Simulation summary

| formula | symmetry | case | functional | remark | result | measured |
|---|---|---|---|---|---|---|
| Mg4AuCu2Al | C2/m | - | DFT (PBEsol) | - | compression modulus 72 GPa | - |
| langasite-type Ca3Al3Si2TaO14 | - | - | GW (G0W0 from HSE06) | - | calculated minimum vertical band gap 7.824 eV | - |
| Ca2AuN | Cmcm | - | DFT (PBEsol) | - | volume per atom 19.2 Å3/atom | volume 19.89 Å³/atom (diffraction) |
| C2H6O2S | Cmcm | - | optB88-vdW | - | harmonic mean of the directional hole effective masses 2.193 m₀ | - |
| Rh3CuAl4 | Pmmm | - | PET-OMat-S (machine-learned potential) | - | min. optical phonon freq. at Γ (imag. as negative) 45.45 1/cm | - |
| RbBaP | F-43m | - | DFT (PBEsol) | - | compression modulus 25 GPa | - |
| CO2 | P42/mnm | - | PBEsol+D3 | without LO-TO splitting | highest-frequency Γ mode without LO–TO splitting 2332 1/cm | CO2 (alpha-CO2 (cubic), Pa-3): highest zone-centre phonon 2344 cm⁻¹ (film, 65 K, infrared transmission spectroscopy) |
| In7N3Sb2As2 | P1 | - | r2SCAN meta-GGA | - | length of lattice vector a 6.976 Å; unit cell dimension b 6.991 Å; lattice constant c 7.013 Å; density 6.302 g/cm3; mean distance to the closest neighbouring atom 2.372 Å; distance from indium to the closest atom in its first coordination shell 2.208 Å | - |
| Ge5Si8C | R3m | -3% (0001) biaxial strain, out-of-plane dimension fixed | GFN1-xTB (tight binding) | - | density of states within about 0.4 eV of the Fermi energy 0.110 states/eV per atom; strain energy Es 29.46 meV atom⁻¹; ⟨σ∥⟩ (tension positive) -7.540 GPa | - |
| AgCu4NiSn2 | Pm | - | r2SCAN+rVV10 | doubtful: it includes the strain energy of another functional's geometry | formation energy 0.03 eV per atom | - |
| C26H26S2 | P-1 | external pressure of 3 GPa | optB88-vdW | doubtful | harmonic mean of the directional hole effective masses 1.288 m₀ | - |
| Au3Cu | Pm-3m | -1% biaxial strain in the (110) plane | DFT-LDA | doubtful | density of states within about 0.2 eV of the Fermi energy 0.313 states/eV per atom; mean magnitude of the group velocity on the Fermi surface 8.368 10⁵ m/s | - |
| Mg2GeO4 | I-42d | - | DFT (PBEsol) | - | volume per atom 12.1 Å3/atom | Mg2GeO4 (Fd-3m): volume 10.01 Å³/atom (diffraction) |
| Hg2Cd2S3Se | P4/mmm | - | MACE-MPA-0 (machine-learned potential) | - | volume per atom 22.2 Å3/atom | - |
| Ca2YO3 | P-3m1 | - | DFT (PBEsol) | - | formation energy -3.01 eV per atom | - |
| MnInAl2 | I4/mmm | - | HSE06 hybrid DFT | - | magnetization M 0.96 μB per atom | - |
| La2NiLiSn4 | Amm2 | - | r2SCAN meta-GGA | - | formation energy -0.71 eV per atom | - |
| C4H4Cl2 | P-1 | external pressure of 4.5 GPa | rVV10 | - | conduction-band effective mass 0.79 m₀ | - |
| Li2MoS4 | I-42m | - | DD-RSH-CAM | - | calculated bandgap energy 2.81 eV | - |
| Zr8Ir5RhMn2 | Cm | - | HSE06 hybrid DFT | - | density of states within about 0.4 eV of the Fermi energy 0.528 states/eV per atom; spin polarization ratio near the Fermi energy -3.67 %; max. atomic spin moment ms 3.952 μ_B | - |
| Na2Se5 | C2/m | - | PET-MAD-S 1.6 (machine-learned potential) | - | formation energy -0.56 eV per atom | - |
| Cs2LuScSe4 | R-3m | - | DFT (PBEsol) | without LO-TO splitting | highest-frequency Γ mode without LO–TO splitting 266 1/cm | - |
| Cd4SeSTe2 | Aem2 | - | PET-MAD-S 1.6+D3(BJ) (machine-learned potential) | - | formation energy -0.66 eV per atom | - |
| CoB2O4 | C2/c | udud magnetic order | DFT-LDA | - | density of states within about 0.4 eV of the Fermi energy 0.587 states/eV per atom; max. atomic spin moment ms 2.350 μ_B; relative energy vs. the run started with all spins parallel 399.2 meV per Co atom | - |